Zr2IrRu3 [R-3m]; PET-OMAD-S (machine-learned potential); volume: 16 Å³ per atom
CaBePH [P3m1]; r²SCAN+SOC; volume: 14 Å³ per atom
CuGeO3 [P21/c]; PET-OMAD-S (machine-learned potential); volume: 10 Å³ per atom [experiment: CuGeO3 (Pmma): volume 11.95 Å³/atom (diffraction)]
CrRh2Sn [I4/mmm]; PBEsol; volume: 15 Å³ per atom
Hf2TiCrN4 [Pmm2], +1.6% biaxial strain parallel to (100); PBEsol; volume: 11 Å³ per atom
In4B2As5Sb [P3m1]; BEEF-vdW; volume: 26 Å³ per atom
AgCu2Cl4 [P-42m], pressure: 1 GPa; GFN1-xTB (tight binding); volume: 25 Å³ per atom
FeCoPdNi [P2/m], -0.5% biaxial strain parallel to (001); WC; volume: 12 Å³ per atom